Ti3Si4C7 (R3m, No. 160)
functional: HSE06
theoretical bandgap: 1.49 eV

BaPbRhGe2 (I4mm)
functional: r2SCAN+rVV10
theoretical bandgap: 0.00 eV

ZnAl2Se4 (R-3m)
functional: HSE06+D3(BJ)
theoretical bandgap: 1.91 eV
measured: ZnAl2Se4 (I-4): band gap 3.52 eV (13 K, optical energy gap)

lonsdaleite Si
functional: HSE06
theoretical bandgap: 0.96 eV
measured: band gap 1.2 eV (4-layer polytype, optical transmission)

Ca2LiAuIn4 (Amm2)
functional: HSE06
theoretical bandgap: 0.00 eV

MnPd8 (I4/mmm, No. 139), spins alternating (110) planes
functional: HSE06
theoretical bandgap: 0.00 eV

C10H6Tl2F4N4 (C2/m, No. 12), at 4 GPa
functional: N12
theoretical bandgap: 1.52 eV

Ru2MoZr3Si3 (Amm2, No. 38), -1.5% uniaxial strain along [001]
functional: PBEsol
theoretical bandgap: 0.00 eV

In2MgN (P63/mmc, No. 194)
functional: AM05
theoretical bandgap: 0.00 eV

Al3PdRh2Hf3 (P-62m, No. 189)
functional: HSE06
theoretical bandgap: 0.00 eV

In2Al4As5Bi (P3m1, No. 156), -2.25% biaxial strain in the (0001) plane
functional: PBEsol
theoretical bandgap: 0.00 eV

Zn2Co3B2 (Cmmm, No. 65), no spin
functional: HSE06
theoretical bandgap: 0.00 eV

Co9AgSn2 (P-3m1)
functional: HSE06
theoretical bandgap: 0.00 eV

ordered WS1.5Se0.5 (R3m, No. 160)
functional: HSE06+D3(BJ)
theoretical bandgap: 1.33 eV

CdNbI4 (C2/m, No. 12)
functional: vdW-DF-cx
theoretical bandgap: 0.00 eV

Pd2AuTe6 (P-31c)
functional: HSE06
theoretical bandgap: 0.00 eV

Mg2HgS2Se (R3m, No. 160)
functional: HSE06
theoretical bandgap: 1.62 eV

rocksalt SrO (Fm-3m, No. 225), +3% biaxial strain in the (110) plane
functional: DD-r2SCANH
theoretical bandgap: 5.77 eV
measured: unstrained SrO (Fm-3m): band gap 5.7 eV

Na3AlF6 (I4/mmm), at 5 GPa
functional: TPSS
theoretical bandgap: 6.02 eV

GaHf4O8 (F-43m, No. 216), -1% biaxial strain in the (001) plane
functional: HSE06
theoretical bandgap: 0.00 eV

C11H17NO3 (P1, No. 1), at 2 GPa
functional: DD-RSH-CAM
theoretical bandgap: 7.62 eV

AlV2O6 (C2/m, No. 12), on the lattice of V2InO6
functional: r2SCAN
theoretical bandgap: 0.00 eV

Mn3Sn (Fm-3m)
functional: rVV10
remark: not the ground state; doubtful
theoretical bandgap: 0.00 eV
measured: Mn3Sn (P63/mmc): band gap 0 eV (a metal, no gap)

Ni2Pd (P-3m1, No. 164), +1.5% biaxial strain in the (0001) plane
functional: LDA
theoretical bandgap: 0.00 eV

2H-NiBaO3, +2% biaxial strain in the (0001) plane, other dimensions held
functional: LDA
theoretical bandgap: 1.04 eV

InBiO3 (P2/m, No. 10)
functional: HSE06
theoretical bandgap: 2.54 eV

PbGaPt2Mg4 (P-6m2, No. 187), on the lattice of Mg4Pt2GaGe
functional: LDA
theoretical bandgap: 0.00 eV

MnS2 (P63mc, No. 186), -1.2% biaxial strain in the (0001) plane
functional: PBEsol+DMFT
theoretical bandgap: 0.00 eV
measured: unstrained MnS2 (Pa-3): band gap 2.0 eV (approximate value quoted from Zhou et al.)

GdAgOS (P4/nmm)
functional: DD-r2SCANH
theoretical bandgap: 2.42 eV

CuPt4Ir3 (P4/mmm, No. 123)
functional: HSE06
theoretical bandgap: 0.00 eV

Al10Cu2MoW3 (P4/mmm, No. 123), +0.5% biaxial strain in the (001) plane
functional: HSE06
theoretical bandgap: 0.00 eV

IrTeBr (Pmmn, No. 59)
functional: r2SCAN+D3(BJ)
theoretical bandgap: 0.00 eV